Task: estimate the PBE+D3(BJ) result for Ga2NSb [P-4m2, No. 115].
Answer: atomic volume 19.2 Å³ per atom

Q: What does SevenNet-l3i5 (machine-learned potential) give for GeSi9 [I-4m2, No. 119] (-1.6% uniaxial strain along [100])?
A: The atomic volume is 20.6 Å³ per atom.

Q: What does PBE+U give for KGdF4 [Pnma]?
A: The atomic volume is 15.0 Å³ per atom.

Task: estimate the DFT-PBEsol result for F14GeSiTl6 [Cmmm, No. 65] (at 4.5 GPa).
Answer: atomic volume 15.1 Å³ per atom

Experiment gives MnS (Fm-3m) a volume of 17.82 Å³/atom (diffraction).
Q: What does PET-OMat-S (machine-learned potential) give for rock-salt MnS (remark: not the ground state)?
A: The atomic volume is 15.4 Å³ per atom.

Q: What does MACE-MPA-0+D3(BJ) (machine-learned potential) give for GaAlO3 [R3c]?
A: The atomic volume is 9.1 Å³ per atom.

Experimentally, LaO4Ta (Cmc21) has a volume of 13.72 Å³/atom (diffraction).
Task: estimate the DFT (LDA) result for LaO4Ta [P-4m2, No. 115].
Answer: atomic volume 12.0 Å³ per atom

Task: estimate the MACE-MPA-0 (machine-learned potential) result for Cd6HgPbSe8 [Pm, No. 6] (+1% biaxial strain in the (001) plane).
Answer: atomic volume 32.0 Å³ per atom

Task: estimate the DFT (LDA) result for Cu4Ga2Hf3 [P-62m, No. 189].
Answer: atomic volume 14.8 Å³ per atom

Task: estimate the DFT-PBE result for Ge4NiPt2Zr [Pm, No. 6] (-2% uniaxial strain along [010]).
Answer: atomic volume 17.2 Å³ per atom

When unstrained Au (Fm-3m) is measured, the volume is 16.88 Å³/atom (293 K, diffraction).
Q: What does PET-MAD-S 1.6 (machine-learned potential) give for 4H-Au [P63/mmc] (+1.5% uniaxial strain along [0001])?
A: The atomic volume is 17.9 Å³ per atom.

Q: What does SevenNet-0 (machine-learned potential) give for CaCuSi [P-62m, No. 189]?
A: The atomic volume is 18.7 Å³ per atom.

Task: estimate the DFT-PBE result for Al2N3Sc [Cm, No. 8].
Answer: atomic volume 11.9 Å³ per atom

Task: estimate the PET-OMat-S (machine-learned potential) result for IrMn6Pt [P-6m2, No. 187] (+1.5% biaxial strain in the (0001) plane).
Answer: atomic volume 12.0 Å³ per atom

As measured, MnZn (Pm-3m) has a volume of 14.47 Å³/atom (diffraction).
Q: What does CHGNet 0.3.0 (machine-learned potential) give for MnZn [Pm-3m, No. 221] (remark: not the ground state)?
A: The atomic volume is 14.0 Å³ per atom.

Q: What does GFN1-xTB (tight binding) give for NbS2Se2W [Pm, No. 6] (-0.75% uniaxial strain along [010])?
A: The atomic volume is 17.4 Å³ per atom.